DFT results

According to HSE06, cubic HfMgPtZn (F4̄3m, No. 216) (5 GPa) has an average volume per atom of 16.4 A^3/atom. Experimentally, CeO2 (Fm-3m) has a smallest direct gap of 3.27 eV (cubic fluorite, powder, UV-vis absorption). At the DD-r2SCANH level, fluorite CeO₂ shows a theoretical Eg (direct) of 3.412 eV. According to mBJ, RbLaSe2 (P-3m1) has a theoretical bandgap energy of 2.98 eV. According to PET-MAD-S 1.6+D3(BJ) (machine-learned potential), trigonal Hg₅MgS₃Se₃ (P3m1, No. 156) has a Hill-averaged shear modulus GH of 13.82 GPa, a VRH Young's modulus of 38.14 GPa, an elastic constant C11 of 71.03 GPa, an elastic constant C12 of 45.94 GPa, an elastic constant C13 of 38.88 GPa and an elastic constant C33 of 86.02 GPa. According to PET-OMat-S (machine-learned potential), CoPdGe4 (R-3m) (-1% biaxial strain in the (0001) plane) (remark: without LO-TO splitting) has a highest Γ-point phonon frequency of 240 cm^-1. According to r2SCAN, orthorhombic Ag₂S₃Ti (Cmc2₁, No. 36) has an average volume per atom of 22.5 A^3/atom. At the HSE06 level, trigonal AuHLaSb (P3m1, No. 156) shows an average volume per atom of 20.8 A^3/atom. At the r2SCAN level, monoclinic ordered AgGaS₁.₅Te₀.₅ (C2, No. 5) (biaxially strained by +1.5% in the (010) plane) shows a lowest ω_opt(Γ) (< 0 if imaginary) of 24.46 cm^-1. According to PET-OMat-S+D3(BJ) (machine-learned potential), B4 MgSe (+2.25% [11̄00] uniaxial strain) has a lowest ω_opt(Γ) (< 0 if imaginary) of 53.40 cm^-1. According to PBEsol, cubic ordered Sn₀.₃₇₅Ge₀.₆₂₅ (P4̄3m, No. 215) has an electronic DOS in a window of about ±0.4 eV centered on the Fermi energy of 0.082 states/eV per atom, a maximum phonon frequency at Γ (simulation cell) of 241.9 cm^-1 and a ΔH_mix from the Fd3̄m end members Ge and Sn of 41.25 meV per atom. At the Hartree-Fock level, tetragonal AgGaSe₄Zn₂ (I4̄2m, No. 121) (+2.4% [110] uniaxial strain) (remark: without LO-TO splitting) shows a highest Γ-point phonon frequency of 249 cm^-1. According to r2SCAN, rhombohedral Mg₇Se₆Te (R3m, No. 160) has a theoretical density of 3.354 g/cm^3, a mean nearest-neighbor separation of 2.587 Å, a unit-cell parameter a of 4.255 Å, a c of 73.07 Å and a ⟨d⟩ from the Mg site to its 4 NNs of 2.609 Å.